First-principles data

Crystal & Space group & System & Method & Remark & Result & observed \\
\hline
ZrCu2Zn & Fm-3m & (110) surface, 6.5 Å film & MS1 & - & work function φ 3.92 eV & - \\
(10$\bar{1}$1) In$_{4}$NiPt$_{2}$ surface & #166 & 7.2 Å thick & r²SCAN & - & average DOS within approximately ±0.2 eV of the Fermi level 0.512 states/eV per atom & - \\
TaSSe & #160 & ultrathin sheet, 4 layers thick & r2SCAN+D3(BJ) & - & cleavage energy 0.46 J/m² & - \\
Ti2NiAl & I4/mmm & (100) surface, 8.2 Å film & HSE & - & calculated bandgap 0.00 eV & - \\
Pt$_{14}$MnNb & #123 & Al$_{Pt}$ defect (site 1 of 5), sublattice concentration 1/28 & r²SCAN & - & average DOS within approximately ±0.4 eV of the Fermi level 0.845 states/eV per atom; spin polarization ratio near the Fermi energy 3.39 %; highest spin magnetic moment among all atomic sites 4.088 μ_B & - \\
TiZrBa$_{2}$N$_{4}$ & #99 & V$_{Ba}$ (q = 0) defect (14-fold site), 32-site supercell & GGA-PBEsol & - & mean outward displacement of first-shell atoms from the defect site 0.045 angstrom; maximum host-atom displacement 0.147 angstrom & - \\
Co2AlGe2 & - & (0001) film, about 9 Å thick (on the ordered crystal's own axes), with Sn for the outermost Ge & SCAN+rVV10 & doubtful & work function φ 4.27 eV & - \\
CoAg & P-3m1 & Au substituting for Ag (site 3 of 3), 4.17% Au & GGA-PBEsol & - & lattice parameter along the a axis 2.680 angstrom; c lattice constant 26.34 angstrom; ⟨d$_{NN}$⟩ (dopant site, 12-fold coordination) 2.756 angstrom; change in average atomic volume 0.120 % & - \\
Ga$_{3}$In$_{5}$Te$_{4}$Se$_{4}$ & #156 & As$_{Se}$ defect (site 2 of 4), sublattice concentration 1/12 & B3PW91 & doubtful: the moment doesn't fit the electron count, so bands are partly filled on this k-mesh & net spin magnetic moment per cell 0.500 μ_B; highest spin magnetic moment among all atomic sites 0.130 μ_B & - \\
orthorhombic MgSiN$_{2}$ & - & Re$_{Mg}$ defect, with 12.5% rhenium & HSE & - & calculated widest band gap in the vicinity of the Fermi level 2.073 eV; calculated HOMO-LUMO gap 1.707 eV; net spin magnetic moment per cell 1 μ_B & undoped MgSiN2 (wurtzite-type superstructure, orthorhombic, Pna21): band gap = 5.6 eV (powder, X-ray absorption and emission spectroscopy) \\
Zr$_{2}$Si & #140 & Re$_{Si}$ defect, with 25% rhenium & r2SCAN+SOC & - & average DOS within approximately ±0.4 eV of the Fermi level 0.811 states/eV per atom & - \\
(010) CdMgSe$_{2}$ surface & #8 & 8.5 Å thick & HSE & - & specific surface energy 0.39 J/m² & - \\
Ni12ZnSb3 & P4/mmm & - & TM & - & average DOS within approximately ±0.4 eV of the Fermi level 0.771 states/eV per atom & - \\
(001) VZrGe surface & #139 & 7.2 Å thick & PBEsol+DMFT & - & long-time d-shell moment in the paramagnet (maximum over sites) 0.205 μ_B; maximum equal-time d-shell moment 1.832 μ_B; quasiparticle mass enhancement factor m*/m$_{b}$ 1.122 & - \\
(100) Sr$_{2}$SiO$_{4}$ surface & #11 & 10.4 Å thick & r²SCAN & - & calculated bandgap 3.95 eV & - \\
ZnMgSe$_{2}$ & #8 & O$_{i}$ (q = 0) defect, 24-site supercell & PBE0 & - & calculated widest band gap in the vicinity of the Fermi level 3.455 eV; calculated HOMO-LUMO gap 3.455 eV & - \\